rVV10 gives AlLaPt (P4/nmm) an atomic volume of 22.9 Å³/atom.
HSE06 predicts that ScHfSn (P4/nmm) has an atomic volume of 23.4 Å³/atom.
PBEsol gives MgSc2Pd3 (P4/mmm) (at 2.5 gigapascals) an atomic volume of 16.5 Å³/atom.
r2SCAN predicts that SrB2PtO6 (R-3) has an atomic volume of 11.5 Å³/atom.
LAK gives L10 NiFe (P4/mmm) (+0.5% biaxial strain in the (110) plane) an atomic volume of 11.9 Å³/atom. Measurements on unstrained NiFe (P4/mmm) find a volume of 11.49 Å³/atom (diffraction).
SevenNet-l3i5 (machine-learned potential) gives Ba2SrPbPt2O6 (Cm) (+0.8% (010) biaxial strain) an atomic volume of 17.4 Å³/atom.
PET-OMat-S (machine-learned potential) gives Ta5Rh (P4/mmm) (+2% biaxial strain in the (001) plane) an atomic volume of 17.8 Å³/atom.
MS2 gives Be5Pt (F-43m) (-1.2% (001) biaxial strain) an atomic volume of 8.6 Å³/atom.
r2SCAN gives MgS2 (Pa-3) an atomic volume of 18.9 Å³/atom.
HSE06 predicts that ScAgCuAl (F-43m) has an atomic volume of 16.5 Å³/atom.
LDA gives MgCd2S2Te (P3m1) an atomic volume of 26.0 Å³/atom.
TM gives InAl7N5P3 (Pm) an atomic volume of 14.2 Å³/atom.